At the r2SCAN meta-GGA level, NiPdSn (P4/nmm) shows an average volume per atom of 15.9 Å3/atom.

According to HSE06 hybrid DFT, Nb2Zr (Fmmm) has an average volume per atom of 19.7 Å3/atom.

At the r2SCAN meta-GGA level, K2Zn2STe2 (C2/m) shows a nearest-neighbor distance averaged over Zn atoms of 2.283 Å.

According to HLE17, Co3Ge (Pm-3m) has a net magnetization of 1.17 μB/atom.

According to DFT (PBEsol), ScGaAl2N4 (Cmmm) (+2% biaxial strain in the (100) plane) (remark: without LO-TO splitting) has a highest optical phonon frequency at Γ of 705 1/cm.

At the DFT (PBEsol) level, CuNa5O2Te (P4/mmm) shows a hole effective mass (harmonic mean over directions) of 1.189 m0, a G_Hill of 15.90 GPa, a VRH Young's modulus of 41.33 GPa, an elastic stiffness constant C11 of 62.71 GPa and an elastic stiffness constant C12 of 12.41 GPa.

According to HISS+SOC, CoKSe2 (R3m) (remark: doubtful) has a hole effective mass (harmonic mean over directions) of 0.491 m0.

At the r2SCAN+D3(BJ) level, B2S3 (Cmc21) (+0.5% uniaxial strain along [100]) shows an average volume per atom of 14.2 Å3/atom. Experiment gives unstrained B2S3 (P21/c) a volume of 20.04 Å³/atom (diffraction).

According to r2SCAN meta-GGA, HfO4Zr (P-4m2) ((1+1) SL) (remark: doubtful) has a lattice thermal conductivity κ_⊥ (normal to c) at 300 K of 3.922 W/(m K).

According to PET-OMat-S (machine-learned potential), AlNi (Pmmn) (remark: without LO-TO splitting) has a highest optical phonon frequency at Γ of 349 1/cm.

At the DFT (PBEsol) level, Cl4Cs2Yb (I4/mmm) (ε_biax = -0.75% in the (001) plane) (remark: without LO-TO splitting) shows a highest optical phonon frequency at Γ of 265 1/cm.

According to r2SCAN+rVV10, V3W5 (Im-3m) has an average DOS within approximately ±0.2 eV of the Fermi level of 0.546 states/eV per atom.